{"formula": "tetragonal ZrAl3", "case": "under 2.5 GPa", "observed": "ZrAl3 (tetragonal, I4/mmm) at ambient pressure: density 4.1 g/cm³; ZrAl3 (D0_23, I4/mmm) at ambient pressure: a = 4.007, c = 17.286 Å", "xc": "r2SCAN", "unit-cell parameter a [Å]": 3.971, "unit-cell parameter c [Å]": 17.08, "density [g/cm^3]": 4.247, "mean nearest-neighbor separation [Å]": 2.809, "shortest bond length from Al to its first coordination sphere [Å]": 2.808, "longest center-to-vertex distance in the Al coordination polyhedron [Å]": 2.992}
{"formula": "VNb5N6", "sg": "P-6m2", "xc": "PBE", "unit-cell parameter a [Å]": 2.957, "unit-cell parameter c [Å]": 16.47, "density [g/cm^3]": 7.980, "mean nearest-neighbor separation [Å]": 2.183, "shortest bond length from V to its first coordination sphere [Å]": 2.127, "longest center-to-vertex distance in the V coordination polyhedron [Å]": 2.127}
{"formula": "HgZnSSe", "sg": "R3m, No. 160", "case": "-2.4% strain applied along the [0001] axis", "xc": "PBEsol", "unit-cell parameter a [Å]": 4.068, "unit-cell parameter c [Å]": 19.80, "density [g/cm^3]": 6.621, "mean nearest-neighbor separation [Å]": 2.436, "shortest bond length from Se to its first coordination sphere [Å]": 2.415, "longest center-to-vertex distance in the Se coordination polyhedron [Å]": 2.599}
{"formula": "Ge8SSe7", "sg": "Cm", "case": "+0.8% biaxial strain in the (001) plane", "xc": "rev-vdW-DF2", "unit-cell parameter a [Å]": 8.858, "cell length b [Å]": 7.779, "unit-cell parameter c [Å]": 10.88, "density [g/cm^3]": 5.165, "mean nearest-neighbor separation [Å]": 2.555, "shortest bond length from S to its first coordination sphere [Å]": 2.448}
{"formula": "Sc2In3GaN6", "sg": "Cm, No. 8", "case": "ε_biax = +2.4% in the (001) plane", "xc": "PBEsol", "unit-cell parameter a [Å]": 10.36, "cell length b [Å]": 4.676, "unit-cell parameter c [Å]": 6.321, "density [g/cm^3]": 6.780, "mean nearest-neighbor separation [Å]": 2.183, "shortest bond length from N to its first coordination sphere [Å]": 2.129}
{"formula": "Ti2MgS4", "sg": "Fd-3m, No. 227", "case": "under 9 GPa", "xc": "PBEsol", "unit-cell parameter a [Å]": 9.916, "density [g/cm^3]": 3.383, "mean nearest-neighbor separation [Å]": 2.320, "mean Mg-site bond distance (CN = 4) [Å]": 2.288}
{"formula": "Sr3CoO4F", "sg": "I4/mcm, No. 140", "xc": "PBE+U", "unit-cell parameter a [Å]": 6.833, "unit-cell parameter c [Å]": 11.50}
{"formula": "MgHo4Co", "sg": "F-43m, No. 216", "xc": "PBE", "unit-cell parameter a [Å]": 13.47}
{"formula": "AgCu", "sg": "P3m1, No. 156", "case": "ε_biax = -0.75% in the (11-20) plane", "observed": "unstrained AgCu (amorphous): density 9.75 g/cm³ (metallic glass)", "xc": "r2SCAN", "unit-cell parameter a [Å]": 2.760, "unit-cell parameter c [Å]": 8.737, "density [g/cm^3]": 9.801, "mean nearest-neighbor separation [Å]": 2.593, "shortest bond length from Cu to its first coordination sphere [Å]": 2.480, "longest center-to-vertex distance in the Cu coordination polyhedron [Å]": 2.793}
{"formula": "Zr2WMoS8", "sg": "P3m1, No. 156", "case": "+1.5% strain applied along the [1-100] axis", "xc": "PBE+D3(BJ)", "unit-cell parameter a [Å]": 3.367, "unit-cell parameter c [Å]": 24.09, "density [g/cm^3]": 5.099, "mean nearest-neighbor separation [Å]": 2.485, "shortest bond length from S to its first coordination sphere [Å]": 2.442, "longest center-to-vertex distance in the S coordination polyhedron [Å]": 2.533}
{"formula": "Gd2AuSn4", "sg": "P-4m2", "xc": "PBEsol", "unit-cell parameter a [Å]": 4.456, "unit-cell parameter c [Å]": 8.987, "density [g/cm^3]": 9.176, "mean nearest-neighbor separation [Å]": 2.947, "shortest bond length from Gd to its first coordination sphere [Å]": 2.987, "longest center-to-vertex distance in the Gd coordination polyhedron [Å]": 3.657}
{"formula": "In2AlPSb2", "sg": "C2/m", "case": "at 4 GPa", "xc": "PBE", "unit-cell parameter a [Å]": 6.040, "cell length b [Å]": 5.732, "unit-cell parameter c [Å]": 16.74, "density [g/cm^3]": 6.089, "mean nearest-neighbor separation [Å]": 2.637, "shortest bond length from In to its first coordination sphere [Å]": 2.708}
{"formula": "Ca2SbCl", "sg": "P3m1", "xc": "PBEsol", "unit-cell parameter a [Å]": 4.577, "unit-cell parameter c [Å]": 7.298, "density [g/cm^3]": 2.976, "mean nearest-neighbor separation [Å]": 2.869}
{"formula": "WC", "sg": "R3m, No. 160", "observed": "WC (hexagonal, P-6m2): density 15.8 g/cm³ (X-ray density)", "xc": "rev-vdW-DF2", "unit-cell parameter a [Å]": 2.953, "unit-cell parameter c [Å]": 16.63, "density [g/cm^3]": 15.53, "mean nearest-neighbor separation [Å]": 2.188, "shortest bond length from C to its first coordination sphere [Å]": 2.172, "longest center-to-vertex distance in the C coordination polyhedron [Å]": 2.209}
{"formula": "Sc3InGa2N6", "sg": "P3m1, No. 156", "case": "ε_biax = -2.4% in the (0001) plane", "xc": "r2SCAN", "unit-cell parameter a [Å]": 3.078, "unit-cell parameter c [Å]": 15.37, "density [g/cm^3]": 6.231, "mean nearest-neighbor separation [Å]": 2.172, "shortest bond length from Sc to its first coordination sphere [Å]": 2.194, "longest center-to-vertex distance in the Sc coordination polyhedron [Å]": 2.214}
{"formula": "NbOS", "sg": "Cmmm", "case": "at 9 GPa", "xc": "PBE", "unit-cell parameter a [Å]": 6.657, "cell length b [Å]": 8.473, "unit-cell parameter c [Å]": 3.161, "density [g/cm^3]": 5.251, "mean nearest-neighbor separation [Å]": 2.160, "shortest bond length from O to its first coordination sphere [Å]": 2.026}
{"formula": "CoWP", "sg": "Pnma", "case": "+2.4% biaxial strain in the (001) plane", "xc": "PBE", "unit-cell parameter a [Å]": 5.929, "cell length b [Å]": 3.849, "unit-cell parameter c [Å]": 6.631, "density [g/cm^3]": 12.02, "mean nearest-neighbor separation [Å]": 2.256, "shortest bond length from Co to its first coordination sphere [Å]": 2.200}
{"formula": "Ba2FeNbO6", "sg": "P4/mmm", "case": "+0.8% biaxial strain in the (001) plane", "xc": "PBEsol", "unit-cell parameter a [Å]": 4.026, "unit-cell parameter c [Å]": 8.198, "density [g/cm^3]": 6.489, "mean nearest-neighbor separation [Å]": 2.145, "shortest bond length from O to its first coordination sphere [Å]": 1.955, "longest center-to-vertex distance in the O coordination polyhedron [Å]": 2.144}
{"formula": "Ca3ScCrO6", "sg": "R-3c, No. 167", "xc": "PBE+U", "unit-cell parameter a [Å]": 9.333, "unit-cell parameter c [Å]": 10.82}
{"formula": "Sb2SeTe2", "case": "sheet", "xc": "PBEsol", "unit-cell parameter a [Å]": 4.148, "mean nearest-neighbor separation [Å]": 2.930, "thickness d from the bottommost to the topmost atom [Å]": 7.213}
{"formula": "LaCrGe3", "sg": "P63/mmc, No. 194", "case": "ferromagnetic (0001) planes stacked antiferromagnetically", "observed": "LaCrGe3 (P63/mmc): a = 6.198, c = 5.765 Å (polycrystal, 295 K, powder X-ray diffraction)", "xc": "PBE", "unit-cell parameter a [Å]": 6.217, "unit-cell parameter c [Å]": 5.813, "density [g/cm^3]": 6.977, "mean nearest-neighbor separation [Å]": 2.647}
{"formula": "ScIn2GaO6", "sg": "R3, No. 146", "xc": "PBEsol", "unit-cell parameter a [Å]": 5.324, "unit-cell parameter c [Å]": 14.20, "density [g/cm^3]": 6.294, "mean nearest-neighbor separation [Å]": 2.029, "shortest bond length from Sc to its first coordination sphere [Å]": 2.049, "longest center-to-vertex distance in the Sc coordination polyhedron [Å]": 2.179}
{"formula": "HgZn2Sn", "sg": "F-43m, No. 216", "case": "under 1 GPa", "xc": "PBEsol", "unit-cell parameter a [Å]": 6.835, "density [g/cm^3]": 9.362, "mean nearest-neighbor separation [Å]": 2.960, "shortest bond length from Zn to its first coordination sphere [Å]": 2.960, "longest center-to-vertex distance in the Zn coordination polyhedron [Å]": 2.960, "relative volume change [%]": -1.555}
{"formula": "CuAu-ordered AlInAs2", "sg": "P-4m2", "case": "+2.4% biaxial strain in the (001) plane", "xc": "PBEsol", "unit-cell parameter a [Å]": 4.258, "unit-cell parameter c [Å]": 5.715, "density [g/cm^3]": 4.674, "mean nearest-neighbor separation [Å]": 2.532, "shortest bond length from As to its first coordination sphere [Å]": 2.497, "longest center-to-vertex distance in the As coordination polyhedron [Å]": 2.635}
{"formula": "ordered GeS0.5Te0.5", "sg": "Pm, No. 6", "case": "ε_biax = +2% in the (001) plane", "xc": "PBEsol", "unit-cell parameter a [Å]": 4.259, "cell length b [Å]": 4.043, "unit-cell parameter c [Å]": 5.827, "density [g/cm^3]": 5.073, "mean nearest-neighbor separation [Å]": 2.560, "shortest bond length from Ge to its first coordination sphere [Å]": 2.417}
{"formula": "MgS", "sg": "P63mc, No. 186", "case": "ε_biax = -2.25% in the (11-20) plane", "observed": "unstrained MgS (cubic, Fm-3m): density 2.68 g/cm³ (theoretical density)", "xc": "PBEsol", "unit-cell parameter a [Å]": 3.970, "unit-cell parameter c [Å]": 12.67, "density [g/cm^3]": 2.114, "mean nearest-neighbor separation [Å]": 2.428, "shortest bond length from S to its first coordination sphere [Å]": 2.427, "longest center-to-vertex distance in the S coordination polyhedron [Å]": 2.442}
{"formula": "HfV3Si4", "sg": "Pmm2, No. 25", "case": "ε_biax = +2% in the (100) plane", "xc": "PBE", "unit-cell parameter a [Å]": 3.039, "cell length b [Å]": 8.028, "unit-cell parameter c [Å]": 4.738, "density [g/cm^3]": 6.373, "mean nearest-neighbor separation [Å]": 2.558, "shortest bond length from V to its first coordination sphere [Å]": 2.499}
{"formula": "InCu7O4", "sg": "C2/m, No. 12", "xc": "r2SCAN", "unit-cell parameter a [Å]": 6.343, "cell length b [Å]": 5.974, "unit-cell parameter c [Å]": 9.093, "density [g/cm^3]": 6.103, "mean nearest-neighbor separation [Å]": 1.885, "lattice angle β of the conventional cell [deg]": 99.96}
{"formula": "ScCu2InO4", "sg": "P-3m1, No. 164", "case": "ε_biax = +1.5% in the (0001) plane", "xc": "r2SCAN", "unit-cell parameter a [Å]": 3.315, "unit-cell parameter c [Å]": 11.40, "density [g/cm^3]": 5.368, "mean nearest-neighbor separation [Å]": 1.912, "shortest bond length from Cu to its first coordination sphere [Å]": 1.821, "longest center-to-vertex distance in the Cu coordination polyhedron [Å]": 1.838}
{"formula": "ordered Hg0.5Zn0.5S", "sg": "P3m1, No. 156", "case": "-3% strain applied along the [11-20] axis", "xc": "PBEsol", "unit-cell parameter a [Å]": 3.958, "unit-cell parameter c [Å]": 6.619, "density [g/cm^3]": 6.244, "mean nearest-neighbor separation [Å]": 2.368, "shortest bond length from Zn to its first coordination sphere [Å]": 2.306, "longest center-to-vertex distance in the Zn coordination polyhedron [Å]": 2.387}
{"formula": "MgV3Mn4O12", "sg": "R-3, No. 148", "xc": "PBE+U", "unit-cell parameter a [Å]": 10.64, "unit-cell parameter c [Å]": 6.500}
{"formula": "Co3NiSi8", "sg": "C2/m, No. 12", "xc": "PBEsol", "unit-cell parameter a [Å]": 12.48, "cell length b [Å]": 3.764, "unit-cell parameter c [Å]": 6.518, "density [g/cm^3]": 5.070, "mean nearest-neighbor separation [Å]": 2.294, "lattice angle β of the conventional cell [deg]": 100.1}